- VNbO4 (Cm): PET-OMat-S (machine-learned potential) cell volume per atom 13.5 A^3/atom
- Cs4LiFeBr8 (P4/mmm), +1.5% biaxial strain in the (001) plane: PET-OMat-S (machine-learned potential) E(ε) − E(0) 0.965 meV atom⁻¹, average of the two in-plane principal stresses (tension taken as positive) 0.197 GPa
- 2H beta-gallium selenide: PBE0@PBE computed energy gap 2.26 eV [measured: band gap 2.0 eV]
- rhombohedral BaTiO3 (R3m), at 15 GPa: GGA-PBE cell volume per atom 12.1 A^3/atom [measured: BaTiO3 (R3m) at ambient pressure: volume 12.83 Å³/atom (diffraction)]
- PdTa2S4Se2, freestanding sheet, strained +2% along both in-plane axes: GGA-PBEsol mean density of states in a window of roughly ±0.2 eV centred on E_F 0.137 states/eV per atom
- ScN (F-43m), on the lattice of GaN: r²SCAN mean high-frequency relative permittivity 6.513, direction-averaged n(0) 2.552, birefringence (n_e − n_o) 0.000 [measured: ScN (Fm-3m): electronic permittivity 8.3 (film, spectroscopic ellipsometry); unstrained ScN (Fm-3m): refractive index 2.46]
- C15 ScAl2 (Fd-3m): GGA-PBEsol isotropic aggregate V_P 7.868 km s⁻¹, polycrystalline shear wave velocity 4.888 km s⁻¹, elastic-constant Debye temperature T_D 614.8 K
- C (Fd-3m), at 4 GPa: GW (G₀W₀@PBE) computed E_g^dir 7.393 eV [measured: C (diamond, Fd-3m) at ambient pressure: smallest direct gap 7.12 eV (onset of direct absorption, natural diamond, optical absorption)]
- LuIn3 (Pm-3m): CHGNet 0.3.0 (machine-learned potential) Voigt–Reuss–Hill shear modulus 5.52 GPa, isotropic Young's modulus in the Voigt–Reuss–Hill (VRH) scheme 16.05 GPa, elastic modulus C11 62.54 GPa, elastic modulus C12 55.19 GPa, elastic modulus C44 7.26 GPa, VRH Poisson's ratio 0.454
- AuAlSe2, freestanding sheet, strained +3% along both in-plane axes: GGA-PBE (remark: doubtful) ionisation energy 5.41 eV
- ScGaAlN3 (Cmcm): GGA-PBE directionally averaged hole effective mass (harmonic mean) 0.499 m0, energy difference ΔE with respect to the I4mm ordered configuration 16.41 meV atom⁻¹
- InGa5N5Sb (P3m1): r²SCAN (remark: doubtful: it includes the strain energy of another functional's geometry) E_form -0.26 eV per atom
- ordered Zr0.25Ti0.75Si (Pm), (001) plane strained biaxially by +1.2%: GGA-PBEsol d_max from Ti to its first coordination shell 2.824 Å, out-of-plane strain normal to (001) -1.013 %
- ordered W0.25Mo0.75S1.5Se0.5 (Cm), (100) plane strained biaxially by +1.5%: PET-OMAD-S+D3(BJ) (machine-learned potential) E(ε) − E(0) 6.436 meV atom⁻¹, average of the two in-plane principal stresses (tension taken as positive) 4.013 GPa
- Cs2BaV4O12 (P4/mmm): TPSS electron band mass 2.60 m0
- Ga5AlAs6 (Cm): GGA-PBE computed energy gap 0.38 eV
- rutile tin dioxide, at 5 GPa: GGA-PBEsol Voigt–Reuss–Hill shear modulus 87.00 GPa, isotropic Young's modulus in the Voigt–Reuss–Hill (VRH) scheme 230.1 GPa, elastic modulus C11 249.5 GPa, elastic modulus C12 195.4 GPa, elastic modulus C13 164.5 GPa [measured: SnO2 (P42/mnm) at ambient pressure: shear modulus 101.7 GPa, Young's modulus 263 GPa (298 K), C11 261.7 GPa (single crystal), C12 177.2 GPa (single crystal), C13 155.5 GPa (single crystal)]
- 15R-zinc sulfide, -2.4% [11-20] uniaxial strain: mBJ directionally averaged hole effective mass (harmonic mean) 0.636 m0 [measured: unstrained ZnS (phase not stated): hole mass 0.58 m_e (300 K, zincblende and wurtzite not distinguished)]
- rock salt niobium nitride: GGA-PBE cell volume per atom 10.9 A^3/atom [measured: volume 10.57 Å³/atom (diffraction)]
- SnPb3SSe2Te (Fmmm): GGA-PBE (remark: doubtful: it includes the strain energy of another functional's geometry) energy difference ΔE with respect to the Pmmm ordered configuration 5.599 meV atom⁻¹
- InGa2BN4 (Pm): MACE-MPA-0 (machine-learned potential) cell volume per atom 11.0 A^3/atom
- MgHfO3 (magnesium hafnate) (P4mm): DFT-LDA (remark: doubtful) directionally averaged hole effective mass (harmonic mean) 1.661 m0
- Sb2Se2Te, freestanding sheet: HSE06@PBE computed E_g^dir 1.235 eV
- InGaAsBi (Pmm2): PET-MAD-S 1.6 (machine-learned potential) cell volume per atom 30.1 A^3/atom
- ordered Ba0.5Sr0.5Zr0.5Ti0.5O3 (P42/mmc): rigid-ion Morse (force field) polycrystalline shear wave velocity 3.958 km s⁻¹, elastic-constant Debye temperature T_D 552.2 K
- Pb2SnNbO6 (P4/mmm), at 10 GPa: AM05 cell volume per atom 13.0 A^3/atom
- Pb2HfSnO6 (Pmm2), (010) plane strained biaxially by +1%: GGA-PBE cell volume per atom 14.6 A^3/atom
- HfO2 (Pca21): GGA-PBE (remark: doubtful: it includes the strain energy of another functional's geometry) E_form -3.50 eV per atom [measured: HfO2 (monoclinic, P21/c): formation enthalpy -1144.7 kJ/mol (298 K)]
- ordered Cd0.75Zn0.25Se0.25Te0.75 (R3m), at 1.5 GPa: DFT-LDA electron band mass 0.06 m0
- HfB2 (hafnium diboride) (P6/mmm), at the lattice parameters of TiB2: SevenNet-l3i5 (machine-learned potential) elastic modulus C44 251.1 GPa, VRH Poisson's ratio 0.255, isotropic aggregate V_P 7.633 km s⁻¹, polycrystalline shear wave velocity 4.379 km s⁻¹, elastic-constant Debye temperature T_D 707.3 K [measured: unstrained HfB2 (AlB2 type, P6/mmm): Poisson's ratio 0.12; unstrained HfB2 (P6/mmm): Debye temperature 499 K (calorimetric, low-temperature heat capacity)]
- wurtzite GaAs (P63mc): RPBE+D3 elastic modulus C33 150.6 GPa, elastic modulus C44 32.16 GPa
- ordered MgS0.5Se0.5 (P-4m2), (001) plane strained biaxially by +1%: GGA-PBEsol (remark: without LO-TO splitting) top zone-centre optical mode 319 cm-1